Computed values

| Formula | Symmetry | Case | Method | Remark | Average volume per atom [Å³/atom] | experiment |
|---|---|---|---|---|---|---|
| Sn<sub>2</sub>SSe | R3m | - | rVV10 | - | 28.7 | - |
| chalcopyrite AgGaS2 | I-42d | - | r2SCAN | - | 21.5 | volume = 21.30 Å³/atom (diffraction) |
| PbSnS2 | P4/mmm | - | rev-vdW-DF2 | - | 26.7 | - |
| Sc<sub>2</sub>AgZn | Pmma | +1% biaxial strain in the (001) plane | MACE-MPA-0 (machine-learned potential) | - | 19.9 | - |
| nitrogen (N) | Cmcm | - | HSE06+D3 | - | 21.3 | - |
| AgNiS<sub>2</sub> | P6<sub>3</sub>/mmc | - | PET-OMat-S (machine-learned potential) | - | 17.9 | - |
| TaWMo3 | Cm | -3.6% biaxial strain in the (001) plane | PBEsol | - | 15.3 | - |
| Ta<sub>2</sub>Cr<sub>3</sub>C<sub>2</sub>N<sub>3</sub> | P3m1 | -2.25% biaxial strain in the (0001) plane | SCAN+rVV10 | - | 8.9 | - |
| α-PbO2-type stannic oxide | - | -4.5% biaxial strain in the (100) plane | SOGGA | - | 11.4 | unstrained SnO2 (P42/mnm): volume = 11.91 Å³/atom (diffraction) |
| In<sub>5</sub>BP<sub>3</sub>Sb<sub>3</sub> | P3m1 | - | PBEsol | - | 27.5 | - |
| Cd<sub>3</sub>ZnSSe<sub>3</sub> | P3m1 | +0.75% uniaxial strain along [1-100] | r2SCAN | - | 26.5 | - |
| Sr<sub>2</sub>ScIn<sub>3</sub>O<sub>8</sub> | R-3m | - | PBEsol | - | 14.8 | - |
| SrP | C2/m | - | r2SCAN | - | 31.4 | SrP (P-62m): volume = 28.14 Å³/atom (diffraction) |
| Mg<sub>2</sub>PbSnSe<sub>4</sub> | Pmm2 | - | GAM | - | 27.1 | - |
| AuPd<sub>3</sub> | Cmmm | at 6 GPa | EAM (force field) | - | 14.8 | - |
| Ni<sub>3</sub>AgSb<sub>2</sub>Bi | Cm | - | r2SCAN | - | 18.2 | - |
| InGa<sub>2</sub>BAs<sub>4</sub> | P-4m2 | - | GFN1-xTB (tight binding) | - | 21.4 | - |
| Y<sub>3</sub>NbO<sub>7</sub> | Cmcm | - | r2SCAN | - | 13.0 | - |
| MgCd<sub>3</sub>Se<sub>3</sub>Te | Pmm2 | - | N12 | - | 23.3 | - |
| Ti2V3Mo | R-3m | - | SevenNet-0 (machine-learned potential) | doubtful: it relaxed to a cell whose proportions differ from the given one's by over 8% | 15.4 | - |
| C<sub>3</sub>H<sub>3</sub>BrN<sub>2</sub>S<sub>3</sub> | P2<sub>1</sub>/m | - | r²SCAN+rVV10 | - | 16.0 | - |
| cubic lanthanum orthoferrite | - | - | r2SCAN | - | 11.8 | LaFeO3 (Pnma): volume = 12.14 Å³/atom (275 K, diffraction) |
| Pb<sub>2</sub>NiF<sub>6</sub> | P-3m1 | - | PBEsol+U | - | 12.8 | - |
| Tl<sub>2</sub>ZnF<sub>4</sub> | I4/mmm | - | HSE06 | - | 17.5 | - |